Crystal; Symmetry; Case; Theory; Remark; Result; experimental value
YAgSi; P-62m; (10-10) surface, 18.0 Å film; DFT-PBE; -; density of states within about 0.2 eV of the Fermi energy 0.216 states/eV per atom; -
Fe5Ni2; C2/m; (100) surface, 12.2 Å film; DFT-PBEsol; -; "mean distance to the closest neighbouring atom 2.401 Å; slab thickness between the outermost nuclei 11.29 Å; shortest interatomic contact 2.335 Å"; -
ZnSiN₂; R3m, No. 160; C replacing N (C_{N}) (next to 1 Si), 25% C-doped, at a (0001) biaxial strain of -1.2% (ordered structure's axes); DFT-PBEsol; -; "lattice parameter a 3.022 Å; c lattice constant 15.93 Å; avg. dopant–NN distance 1.783 Å; ΔV/V (per-atom volumes) 2.335 %"; -
GeSb₂Se₄; R3m, No. 160; -; rev-vdW-DF2; doubtful: the gap is so narrow that the bands may be inverted; m_h* (harmonic average over directions) 0.165 m_0; -
Sc2GeSiO7; Cm; N substituting for O (site 3 of 5), 14.3% N; DFT-PBEsol; -; "cell spin magnetic moment 1 μ_B; highest spin moment of any atom 0.494 μ_B"; -
In2PAs; Pm; Si substituting for In (site 6 of 6), 1 in 12; DFT-PBEsol; -; "lattice parameter a 7.283 Å; b 4.223 Å; c lattice constant 10.28 Å; average bond length at the dopant site (4 nearest neighbors) 2.369 Å; ΔV/V (per-atom volumes) -1.644 %"; -
ZrO₂; P4₂/nmc, No. 137; -; SevenNet-0 (machine-learned potential); -; volume 12 Å^3/atom; volume 11.16 Å³/atom (diffraction)
InScO3; R3c; -; PW91; -; enthalpy of formation -2.6 eV atom⁻¹; -
BiSbSe₂Te; R3m, No. 160; nanosheet, 1 ML; RPBE+D3; -; CBM depth below vacuum 4.7 eV; -
InAl2GaAs2Sb2; Pm; -; PET-OMAD-S (machine-learned potential); -; bulk modulus 54 GPa; -
YLuTaNbO₈; P2, No. 3; -; HSE06@PBE; -; theoretical VBM–CBM gap 5.6 eV; -
InLiO; P4/mmm, No. 123; (110) surface plane, 10.4 Å thick layer; r²SCAN+rVV10; -; E_vac − E_F 3.9 eV; -